First-principles data

NbAu (Cmme) by vdW-DF3-opt1 → DOS within ~0.2 eV of EF 0.590 states/eV per atom, Fermi velocity averaged over the Fermi surface 5.233 10⁵ m/s
ordered AlP0.2As0.4Sb0.4 (No. 160) by PBEsol → calculated band-gap energy 0.55 eV
KVBr4Cl2 (No. 119) by PBEsol → volume per atom 29.7 Å³/atom
scheelite-type yttrium orthovanadate (No. 88), (100) plane strained biaxially by -2% by r²SCAN → static dielectric constant κ 15.4 [expt.: unstrained YVO4 (I41/amd): static permittivity 9.9 (polycrystal, microwave dielectric measurement)]
ordered MgSe0.4Te0.6 (No. 119) by HISS → frequency of the lowest Γ-point optical mode (negative values denote imaginary frequencies) 42.97 1/cm
Ti3Pd (Pm-3n) by r2SCAN+SOC → E_f -0.35 eV per atom
CsNaOsO4 (I-4), -1.5% biaxial strain in the (100) plane by AM05 → volume per atom 23.6 Å³/atom
NiTa2S2O4 (Cm) by PBEsol (remark: doubtful: the cell and its end members may not have kept one structure) → mixing enthalpy with respect to P42/mnm NiTa2O6 and P42/mnm NiTa2S6 131.3 meV atom⁻¹